## ordered Ga1.5Al0.5O3 (space group No. 146)
GGA-PBE results
remark: doubtful: it includes the strain energy of another functional's geometry
formation energy: -2.06 eV per atom

## Cs2Y2S3O (space group No. 6)
r²SCAN results
formation energy: -2.30 eV per atom

## Sn4C3Ge (space group No. 160)
rev-vdW-DF2 results
formation energy: 0.75 eV per atom

## AuCuGa2O4 (space group No. 187)
PW91 results
remark: doubtful: it includes the strain energy of another functional's geometry
formation energy: -1.29 eV per atom

## KTiOSe (space group No. 25)
r²SCAN results
remark: doubtful: it includes the strain energy of another functional's geometry
formation energy: -1.78 eV per atom

## ordered Zr0.75Ti0.25O2 (space group No. 38)
r²SCAN results
formation energy: -3.61 eV per atom

## Ta5VB4 (space group P-3m1)
GGA-PBE results
formation energy: -0.43 eV per atom

## GeSi2C3 (space group P3m1)
MACE-MPA-0 (machine-learned potential) results
remark: doubtful: it includes the strain energy of another functional's geometry
formation energy: 0.78 eV per atom

## SrSc2SnO6 (space group No. 155)
GGA-PBEsol results
formation energy: -2.77 eV per atom

## ordered NaCl0.5I0.5 (space group No. 166)
GGA-PBEsol results
formation energy: -1.62 eV per atom

## CsAgMoS4 (space group No. 216)
r²SCAN results
formation energy: -0.64 eV per atom

## ordered Hf0.5Ti0.5O2 (space group No. 166)
MACE-MPA-0 (machine-learned potential) results
formation energy: -3.29 eV per atom
lab value: HfTiO4 (orthorhombic alpha-PbO2 type, disordered, Pbcn): formation enthalpy -2034 kJ/mol (powder, 298 K, oxide-melt solution calorimetry with tabulated oxide enthalpies)

## PdAuIn8 (space group C222)
GGA-PBEsol results
formation energy: -0.16 eV per atom

## TiSiO4 (space group No. 82)
SevenNet-0 (machine-learned potential) results
formation energy: -2.96 eV per atom

## TlScTe2 (space group No. 166)
PET-OMat-S (machine-learned potential) results
formation energy: -0.94 eV per atom

## Pb2GaNbO6 (space group No. 38)
MACE-MPA-0 (machine-learned potential) results
formation energy: -1.97 eV per atom